DFT results

Within Stillinger-Weber (force field), a nanosheet of tungsten sulfide WS2 (+4.5% uniaxial strain along a shortest lattice vector) is found to have a lowest optical phonon at the zone centre (negative if imaginary) of 273.1 cm⁻¹.

the rubidium thorium fluoride Rb2ThF6 (space group P-62m) (on the lattice of K2ThF6) was studied in GGA-PBEsol, where its shear modulus (Hill average) equals 24.46 GPa, its Young's modulus (Hill average) equals 65.82 GPa, its elastic constant C11 equals 98.12 GPa, its elastic constant C12 equals 62.21 GPa and its elastic constant C13 equals 42.53 GPa.

In6PAs4Sb (space group Pm) (+2% biaxial strain in the (001) plane, other dimensions held) was studied in r²SCAN, where its mean distance to the nearest neighbour equals 2.660 Å, its shortest distance from As to its first shell of neighbours equals 2.646 Å and its longest distance from As to its first shell of neighbours equals 2.739 Å.

SnSiC2 (space group P3m1) was studied in PET-MAD-S 1.6+D3(BJ) (machine-learned potential), where its shear modulus (Hill average) equals 120.0 GPa, its Young's modulus (Hill average) equals 293.4 GPa, its elastic constant C11 equals 346.5 GPa, its elastic constant C12 equals 104.3 GPa, its elastic constant C13 equals 63.55 GPa and its elastic constant C33 equals 433.1 GPa.

Au2Ni3Sn2 intermetallic (space group Cm) (-2.4% uniaxial strain along [010], other dimensions held) was studied in r²SCAN, where its density of states within about 0.2 eV of the Fermi level equals 0.600 states/eV per atom.

the tantalum molybdenum nitride TaMoN2 (space group P3m1) was studied in SevenNet-l3i5 (machine-learned potential) (remark: without LO-TO splitting), where its highest zone-center phonon frequency equals 681 cm⁻¹.

Within r2SCAN+rVV10, Li2LaIn intermetallic (space group Fm-3m) (remark: doubtful) is found to have a density of states within about 0.2 eV of the Fermi level of 0.235 states/eV per atom and a mean Fermi velocity of 4.229 10⁵ m/s.

Ge5SiN8 (space group R-3m) was studied in vdW-DF-cx, where its volume equals 10 Å³ per atom.

Ru2Ni (space group P-62m) was studied in PET-OMat-S (machine-learned potential), where its formation energy equals 0.1 eV per atom.

Within GGA-PBEsol, Ti4WCN4 (space group Imm2) is found to have a density of states within about 0.2 eV of the Fermi level of 0.448 states/eV per atom.

the cadmium mercury zinc sulfide CdHgZnS3 (space group P3m1) (+2% biaxial strain in the (0001) plane) was studied in Stillinger-Weber (force field), where its energy relative to the unstrained cell equals 7.860 meV/atom and its mean in-plane stress, positive in tension equals 2.655 GPa.

Within optB88-vdW, GeSi11 (space group Pmm2) (+3% uniaxial strain along [010]) is found to have a hole mass (harmonic mean over directions) of 0.216 m_e, an energy relative to the unstrained cell of 8.704 meV/atom and a uniaxial stress, positive in tension of 4.432 GPa.

Within PET-OMat-S (machine-learned potential), Nb2Cu (space group P4/mmm) is found to have a shear modulus (Hill average) of 29.74 GPa, a Young's modulus (Hill average) of 83.50 GPa, an elastic constant C11 of 191.7 GPa, an elastic constant C12 of 116.1 GPa, an elastic constant C13 of 132.4 GPa and an elastic constant C33 of 158.9 GPa.

Mg4As2O9 (space group P-3c1) (P-3c1 order with 67% unlike pairs) was studied in MACE-MPA-0 (machine-learned potential), where its volume equals 10 Å³ per atom.

the strontium hafnium tin oxide Sr2HfSnO6 (space group P4/m) was studied in GGA-PBEsol, where its formation energy equals -2.9 eV per atom.

ReMoO6 (space group P4mm) was studied in vdW-DF2, where its volume equals 14 Å³ per atom.

SnGe4S3Te2 (space group R3m) (-4.5% uniaxial strain along [1-100], other dimensions held) was studied in rev-vdW-DF2, where its mean distance to the nearest neighbour equals 2.655 Å, its shortest distance from Te to its first shell of neighbours equals 2.769 Å and its longest distance from Te to its first shell of neighbours equals 3.105 Å.

the nickel gold oxide Ni3AuO4 (space group P42mc) was studied in r²SCAN, where its largest spin moment on one atom equals 1.070 μB.

AuZn2 intermetallic (space group I4/mmm) (+2.25% uniaxial strain along [110], other dimensions held) was studied in GGA-PBEsol (remark: doubtful), where its energy relative to the unstrained cell equals 3.545 meV/atom.

Within SCAN, the tin germanide SnGe (space group F-43m) (at 4 GPa) is found to have a calculated band gap of 0.0 eV.

Within GGA-PBE, Cd2AsBr (space group P3m1) (on the lattice of Cd2AsCl) is found to have a mean distance to the nearest neighbour of 2.654 Å and a mean distance from the Br site to its 4 nearest neighbours of 2.957 Å.

CuAu-ordered AlGaAs2 was studied in GGA-PBE, where its lowest optical phonon at the zone centre (negative if imaginary) equals 87.24 cm⁻¹.

In the lab, MgO (rocksalt, Fm-3m) shows a highest zone-centre phonon of 396.5 cm⁻¹ (single crystal, 295 K, infrared reflectance). Within rigid-ion Morse (force field), the magnesium oxide MgO (space group P42/mnm) (remark: without LO-TO splitting) is found to have a highest zone-center phonon frequency of 679 cm⁻¹.

the titanium cobalt lead silicide TiCo6Pb3Si3 (space group P3m1) was studied in PET-OMat-S (machine-learned potential), where its lowest optical phonon at the zone centre (negative if imaginary) equals -113.3 cm⁻¹.